[r²SCAN+D3] NaCl-type CeN: cell parameter a = 5.057 Å; vs lab value: a = 5.011 Å (NaCl type)
[r²SCAN] Fe3Al2Si3O12 (Ia-3d): magnetization M = 0.00 μ_B/atom
[r²SCANh] rutile-type RuO2 (remark: in its own antiferromagnetic order): magnetization M = 0.00 μ_B/atom
[PBE+D3] aragonite CaCO3 (Pnma): cell parameter a = 5.726 Å, lattice constant b = 4.974 Å, c lattice constant = 7.950 Å; vs lab value: a = 7.158, b = 8.476, c = 4.129 Å (diffraction, on the paper's own axes)